Calculated properties

| Compound | Space group | System | Functional | Calculated E_gap [eV] | measured |
|---|---|---|---|---|---|
| hexagonal LuAlO₃ | P6₃/mmc | - | HSE06@PBE | 5.5 | - |
| monoclinic WP₂ | C2/m | - | r2SCAN+SOC | 0.0 | WP2 (Cmc21): band gap = 0 eV (a metal, no gap) |
| tetragonal CsScF₄ | I-4m2 | with the lattice vectors of CsGaF₄ | RPBE | 6.6 | - |
| Cs3PBr6 | Fm-3m | - | B3LYP | 3.8 | - |